{"formula": "rock-salt KCl", "sg": "Fm-3m", "experimental value": "volume 31.15 Å³/atom (diffraction)", "xc": "SevenNet-0 (machine-learned potential)", "cell volume per atom [Å^3/atom]": 32}
{"formula": "Sc3Pd2Sn4", "sg": "P-6", "xc": "rev-vdW-DF2", "cell volume per atom [Å^3/atom]": 22}
{"formula": "In₇GaP₅Sb₃", "sg": "R3m", "case": "ε_biax = +0.75% in the (0001) plane", "xc": "r2SCAN", "cell volume per atom [Å^3/atom]": 29}
{"formula": "VOF", "sg": "P41212", "xc": "PBEsol", "cell volume per atom [Å^3/atom]": 11}
{"formula": "Cd₅Hg₃Se₆Te₂", "sg": "R3m", "xc": "r2SCAN", "cell volume per atom [Å^3/atom]": 31}
{"formula": "LuZnPTe", "sg": "R3̄m", "xc": "rev-vdW-DF2", "cell volume per atom [Å^3/atom]": 24}
{"formula": "Mg₄Au₈Al₃Si", "sg": "Pm3̄m", "xc": "r2SCAN+rVV10", "cell volume per atom [Å^3/atom]": 16}
{"formula": "BSb", "sg": "P42/mnm", "xc": "PBEsol", "cell volume per atom [Å^3/atom]": 19}
{"formula": "Pd3Cu3Ga2", "sg": "Pmmm", "xc": "r2SCAN+SOC", "cell volume per atom [Å^3/atom]": 13}
{"formula": "Mo₄SSe₃Te₄", "sg": "Cm", "xc": "r2SCAN+rVV10", "cell volume per atom [Å^3/atom]": 23}
{"formula": "RhC₆N₆H₃", "sg": "P3̄1m", "case": "ε_biax = -1.2% in the (0001) plane", "xc": "PBEsol", "cell volume per atom [Å^3/atom]": 14}
{"formula": "strontium hafnium oxide", "sg": "R3̄c", "xc": "MS-B86bl", "cell volume per atom [Å^3/atom]": 14}
{"formula": "Nb₃TiSi₂Sn₂", "sg": "P3̄m1", "case": "5% unlike-species pairs, P3̄m1 ordering", "xc": "r2SCAN", "cell volume per atom [Å^3/atom]": 19}
{"formula": "Y₃Tl", "sg": "Pm3̄m", "case": "ε_biax = +0.75% in the (111) plane", "xc": "LDA", "cell volume per atom [Å^3/atom]": 26}
{"formula": "NbIr2", "sg": "Fd-3m", "xc": "HSE06", "cell volume per atom [Å^3/atom]": 16}
{"formula": "Mo₅Cr₃", "sg": "P4/mmm", "xc": "PET-OMat-S (machine-learned potential)", "cell volume per atom [Å^3/atom]": 14}
{"formula": "PbGe₇", "sg": "P4̄m2", "xc": "r2SCAN", "cell volume per atom [Å^3/atom]": 25}
{"formula": "SrAg₄Zn", "sg": "P6̄m2", "case": "ε_biax = +3% in the (0001) plane", "xc": "optB88-vdW", "cell volume per atom [Å^3/atom]": 23}
{"formula": "Nb₄ZnSnC₂", "sg": "P6̄m2", "xc": "PET-OMat-S (machine-learned potential)", "cell volume per atom [Å^3/atom]": 15}
{"formula": "Sr₂CuInO₃S", "sg": "P4/nmm", "xc": "PBEsol", "cell volume per atom [Å^3/atom]": 16}
{"formula": "GaAl₃BAs₅", "sg": "R3m", "case": "7% unlike-species pairs, R3m ordering", "xc": "PBEsol", "cell volume per atom [Å^3/atom]": 21}
{"formula": "BeCdHg4Zn2Te8", "sg": "Cm", "xc": "r2SCAN", "cell volume per atom [Å^3/atom]": 32}
{"formula": "Sc₅YN₆", "sg": "P4/mmm", "xc": "PET-OMat-S+D3(BJ) (machine-learned potential)", "cell volume per atom [Å^3/atom]": 12}
{"formula": "KMg₄PAs₂", "sg": "P4/mmm", "xc": "r2SCAN", "cell volume per atom [Å^3/atom]": 25}
{"formula": "W₄AlGeC₂", "sg": "P6̄m2", "xc": "r2SCAN", "cell volume per atom [Å^3/atom]": 13}
{"formula": "NiGeO₃", "sg": "R32", "case": "88% unlike-species pairs, R32 ordering", "xc": "r2SCAN", "remark": "not the ground state", "cell volume per atom [Å^3/atom]": 9}
{"formula": "chalcopyrite AgInS2", "sg": "I-42d", "case": "-1.5% uniaxial strain along [110]", "experimental value": "unstrained AgInS2 (I-42d): volume 24.16 Å³/atom (diffraction)", "xc": "HSE06", "cell volume per atom [Å^3/atom]": 25}
{"formula": "Li₁₀SiP₂Se₁₂", "sg": "P4₂mc", "xc": "PET-OMat-S (machine-learned potential)", "cell volume per atom [Å^3/atom]": 23}
{"formula": "Rh₅NiCu₄", "sg": "P3m1", "xc": "HSE06", "cell volume per atom [Å^3/atom]": 13}
{"formula": "A15 Nb₃Si", "sg": "Pm3̄n", "case": "ε_biax = -2.4% in the (111) plane", "experimental value": "unstrained Nb3Si (Pm-3m): volume 18.79 Å³/atom (diffraction)", "xc": "PBEsol", "cell volume per atom [Å^3/atom]": 16}
{"formula": "NbAs", "sg": "I41md", "experimental value": "volume 17.39 Å³/atom (diffraction)", "xc": "HISS", "cell volume per atom [Å^3/atom]": 17}
{"formula": "RbAmO₂F₂", "sg": "R3̄m", "case": "ε_biax = +0.75% in the (112̄0) plane", "xc": "PBEsol", "cell volume per atom [Å^3/atom]": 17}